First-principles data

Within HSE, Sr2Pd3AuSnGe3 in Cm (remark: doubtful: it includes the strain energy of another functional's geometry) is found to have a heat of formation of -0.71 eV/atom.
Within SevenNet-l3i5 (machine-learned potential), NiPd3Au2Zn2 in Fmmm is found to have a heat of formation of -0.30 eV/atom.
tetragonal WTiO$_4$ in I4$_1$md, No. 109 was studied in OFR2 (remark: doubtful: it includes the strain energy of another functional's geometry), where its heat of formation equals -2.51 eV/atom.
YAu2Ga2 in P4/nmm was studied in r2SCAN+SOC (remark: doubtful: it includes the strain energy of another functional's geometry), where its heat of formation equals -0.70 eV/atom.
Within HSE, cubic Ta$_6$CrGa in Pm-3, No. 200 is found to have a heat of formation of -0.05 eV/atom.
Within r²SCAN, rhombohedral Li$_2$BaCd$_2$Ge$_2$ in R-3m, No. 166 is found to have a heat of formation of -0.49 eV/atom.
monoclinic Cr$_3$Rh$_4$ in C2/m, No. 12 was studied in GGA-PBEsol, where its heat of formation equals -0.02 eV/atom.
Within optB88-vdW, monoclinic La$_3$Tl$_4$Sn$_2$ in C2/m, No. 12 (remark: doubtful: it includes the strain energy of another functional's geometry) is found to have a heat of formation of -0.44 eV/atom.
Ga2O3 in Pbcn was studied in MACE-MPA-0 (machine-learned potential), where its heat of formation equals -1.94 eV/atom. As measured, Ga2O3 (C2/m) has a formation enthalpy of -1089 kJ/mol (298 K, Kubaschewski thermochemical tables).
trigonal Ba$_5$Ta$_4$O$_{15}$ in P-3m1, No. 164 was studied in mBEEF (remark: doubtful: it includes the strain energy of another functional's geometry), where its heat of formation equals -3.28 eV/atom.
cubic Nb$_3$Al$_2$C in P4$_1$32, No. 213 was studied in MACE-MPA-0+D3(BJ) (machine-learned potential), where its heat of formation equals -0.50 eV/atom.
Within LDA, Ti2CdAu in P21/m (remark: doubtful: it includes the strain energy of another functional's geometry) is found to have a heat of formation of -0.25 eV/atom.